DFT results

In the lab, unstrained CdS (wurtzite, P63mc) shows a band gap of 2.41 eV (direct). With PBE+D3(BJ), we obtain for wurtzite CdS (space group P6$_{3}$mc) ((0001) plane strained biaxially by -0.75%) a theoretical band gap of 1.1 eV.
With r2SCAN+rVV10, we obtain for ordered AlTe$_{0.25}$Se$_{0.5}$S$_{0.25}$ (space group P3m1) a theoretical band gap of 0.8 eV.
Measurements on unstrained SiO2 (P42/mnm) find an optical gap of 8.75 eV (single crystal, 290 K, optical absorption threshold). With GW (G₀W₀@PBE), we obtain for stishovite (SiO2) (space group P42/mnm) (+1.5% uniaxial strain along [110]) a theoretical band gap of 7.8 eV.
Calculations on SnZnTe$_{2}$ (space group P$\bar{6}$m2) with r2SCANh yield a theoretical band gap of 1.4 eV.
Calculations on Si$_{2}$C (space group P3m1) (at a pressure of 6 GPa) with r2SCAN yield a theoretical band gap of 0.0 eV.
With GW (G₀W₀@PBE), we obtain for SnPN3 (space group Amm2) a theoretical band gap of 2.5 eV.
With r2SCAN, we obtain for Li2HfMoO6 (space group C2) (-2.4% biaxial strain in the (010) plane) a theoretical band gap of 2.8 eV.
Calculations on ordered Hf$_{0.5}$Zr$_{0.5}$O$_{2}$ (space group Cmmm) (+1.6% [001] uniaxial strain, lateral dimensions fixed) with HSE06@PBE yield a theoretical band gap of 5.6 eV.
In the lab, SnS (Pnma) shows a band gap of 1.09 eV (orthorhombic, 300 K). Calculations on SnS (space group Pnma) with GW (G₀W₀@PBE) yield a theoretical band gap of 0.8 eV.
Calculations on Pt$_{2}$ZnAg (space group P4/mmm) with PBEsol yield a theoretical band gap of 0.0 eV.
With PBE, we obtain for B2 MgAu (space group Pm$\bar{3}$m) a theoretical band gap of 0.0 eV.
With WC, we obtain for FeSi-type CoSi (in the unit cell of CoGe) a theoretical band gap of 0.0 eV.